Compound, Symmetry, Functional, Result, observed
monoclinic SmAgUO5, C2/m, r²SCAN, atomic volume 14.2 Å³ per atom, -
orthorhombic TcTe2O6, Pmmn, r²SCAN, enthalpy of formation -1.19 eV atom⁻¹, -
La3NiBSe7, P63, HSE, calculated bandgap energy 2.07 eV, -
monoclinic Li2FeP4O12, Pc, HSE, calculated direct band gap 4.56 eV; density 2.78 g/cm³; energy above the lowest-energy combination of other phases 2 meV/atom, -
tetragonal Sr2YPbN, P4/mmm, r2SCAN+rVV10, bulk modulus B_0 61 GPa, -
monoclinic MnTcF6, P2/c, r²SCAN, bulk modulus B_0 23 GPa, -
trigonal VCr3MnSn, P3m1, r²SCAN, atomic volume 15.4 Å³ per atom, -
alpha-PbO2-type manganese difluoride, -, r2SCAN+U, atomic volume 12.9 Å³ per atom, MnF2 (P42/mnm): volume 13.11 Å³/atom (diffraction)